DFT results

When W2CuSn (space group P4/nmm) is calculated with DFT (r2SCAN), the atomic volume is 16.6 Å³ per atom. We ran DFT (r2SCAN) on DyFeO3 (space group R3c) and found that its formation energy from the elements is -2.79 eV/atom. As measured, DyFeO3 (Pnma) has a formation enthalpy of -1370 kJ/mol (298.15 K, solid-state electrochemical cells and DSC). When Au2O3Se3S (space group P21/m) is calculated with r²SCAN+rVV10, the theoretical energy gap is 1.17 eV. We ran r²SCAN+U on Ni2IrO5 (space group P21/c) and found that its mass per unit volume is 8.26 g/cc, its energy above the convex hull of competing phases is 71 meV atom⁻¹ and its density of states at the Fermi level is 0.33 per eV per atom. When Fe3O4 (space group Pmma) is calculated with r²SCANh, the mass per unit volume is 5.15 g/cc. Measurements on Fe3O4 (magnetite, Fd-3m) find a density of 5.2 g/cm³ (synthetic). We ran r²SCAN+rVV10 on Ba4TeS5 (space group C2/m) and found that its atomic volume is 31.6 Å³ per atom. We ran DFT (r2SCAN) on Nb2MoO6 (space group P42/mnm) and found that its atomic volume is 11.7 Å³ per atom. When Na3BI6 (space group C2/m) is calculated with DFT (r2SCAN), the bulk modulus B is 7 GPa. When Sr3Y2Si3 (space group P63/mcm) is calculated with DFT (r2SCAN), the formation energy from the elements is -0.49 eV/atom. We ran r²SCAN+rVV10 on the Cr2VTe3 (21-30) surface (space group P63/mcm) and found that its work function φ is 4.69 eV. When Li5Fe4CoAs5 (space group P4/n) is calculated with DFT (r2SCAN), the shear modulus μ is 36 GPa and the Young's modulus is 88 GPa. We ran r²SCAN+U on Ag2Fe2ZrO5 (space group P1) and found that its mass per unit volume is 6.69 g/cc, its energy above the convex hull of competing phases is 98 meV atom⁻¹ and its density of states at the Fermi level is 0.07 per eV per atom.